DFT results

zinc-blende InP (F-43m); PBEsol; Voigt–Reuss–Hill shear modulus: 32.69 GPa; isotropic Young's modulus in the Voigt–Reuss–Hill (VRH) scheme: 84.45 GPa; elastic constant C11: 95.83 GPa; elastic constant C12: 53.51 GPa; elastic constant C44: 43.75 GPa [expt.: shear modulus 33 GPa, Young's modulus 89 GPa, C11 102.2 GPa (zinc blende, 300 K), C12 57.6 GPa (single crystal, 298 K), C44 46 GPa (single crystal, 298 K)]
α-GaN; PBEsol; Voigt–Reuss–Hill shear modulus: 108.2 GPa; isotropic Young's modulus in the Voigt–Reuss–Hill (VRH) scheme: 272.5 GPa; elastic constant C11: 346.2 GPa; elastic constant C12: 127.4 GPa; elastic constant C13: 91.76 GPa [expt.: shear modulus 118 GPa, Young's modulus 308 GPa (single crystal), C11 390 GPa (single crystal, 300 K), C12 145 GPa (single crystal, 300 K), C13 106 GPa (wurtzite, single crystal, bulk)]
Au3Ag3In2 (P-6m2); PET-OMat-S (machine-learned potential); Voigt–Reuss–Hill shear modulus: 20.55 GPa; isotropic Young's modulus in the Voigt–Reuss–Hill (VRH) scheme: 57.23 GPa; elastic constant C11: 109.3 GPa; elastic constant C12: 78.62 GPa; elastic constant C13: 74.32 GPa; elastic constant C33: 127.0 GPa
VZr2CN2 (Immm); PET-OMat-S (machine-learned potential); Voigt–Reuss–Hill shear modulus: 144.4 GPa; isotropic Young's modulus in the Voigt–Reuss–Hill (VRH) scheme: 357.4 GPa
Hf3S4Se2 (P-3m1), P-3m1 order with 33% unlike pairs; PET-MAD-S 1.6+D3(BJ) (machine-learned potential); Voigt–Reuss–Hill shear modulus: 22.58 GPa; isotropic Young's modulus in the Voigt–Reuss–Hill (VRH) scheme: 55.14 GPa; elastic constant C11: 131.6 GPa; elastic constant C12: 25.92 GPa; elastic constant C13: 8.55 GPa; elastic constant C33: 28.31 GPa
Cs2PtI6 (Fm-3m); PBE; Voigt–Reuss–Hill shear modulus: 3.80 GPa; isotropic Young's modulus in the Voigt–Reuss–Hill (VRH) scheme: 9.66 GPa; elastic constant C11: 10.71 GPa; elastic constant C12: 5.26 GPa; elastic constant C44: 4.74 GPa
SiSSe (P3m1); PBE+D3(BJ); Voigt–Reuss–Hill shear modulus: 31.63 GPa; isotropic Young's modulus in the Voigt–Reuss–Hill (VRH) scheme: 76.73 GPa; elastic constant C12: 41.52 GPa; elastic constant C13: 8.82 GPa; elastic constant C33: 37.26 GPa
CrMoAl8 (C2/m); PET-OMat-S (machine-learned potential); Voigt–Reuss–Hill shear modulus: 57.87 GPa; isotropic Young's modulus in the Voigt–Reuss–Hill (VRH) scheme: 147.8 GPa; Poisson's ratio (Hill): 0.277; polycrystalline longitudinal elastic wave velocity vl: 6.832 km/s; polycrystalline transverse sound velocity: 3.795 km/s; θD^el: 509.9 K
ordered Sc0.25In0.75N (Pm-3m); LDA; Voigt–Reuss–Hill shear modulus: 118.7 GPa; isotropic Young's modulus in the Voigt–Reuss–Hill (VRH) scheme: 296.5 GPa; elastic constant C11: 324.9 GPa; elastic constant C12: 133.1 GPa; elastic constant C44: 136.9 GPa
Ca2FeNbO6 (Pmm2); PET-OMat-S (machine-learned potential); Voigt–Reuss–Hill shear modulus: 41.67 GPa; isotropic Young's modulus in the Voigt–Reuss–Hill (VRH) scheme: 109.0 GPa; Poisson's ratio (Hill): 0.308; polycrystalline longitudinal elastic wave velocity vl: 6.010 km/s; polycrystalline transverse sound velocity: 3.164 km/s; θD^el: 448.4 K
NiSe (F-43m); PET-OMat-S (machine-learned potential); Voigt–Reuss–Hill shear modulus: 6.26 GPa; isotropic Young's modulus in the Voigt–Reuss–Hill (VRH) scheme: 18.34 GPa; elastic constant C11: 90.41 GPa; elastic constant C12: 83.82 GPa; elastic constant C44: 9.60 GPa; Poisson's ratio (Hill): 0.465
HfGeN2 (P4/mmm); PET-OMAD-S (machine-learned potential); Voigt–Reuss–Hill shear modulus: 97.41 GPa; isotropic Young's modulus in the Voigt–Reuss–Hill (VRH) scheme: 253.8 GPa; elastic constant C11: 373.7 GPa; elastic constant C12: 131.2 GPa; elastic constant C13: 124.5 GPa; elastic constant C33: 423.2 GPa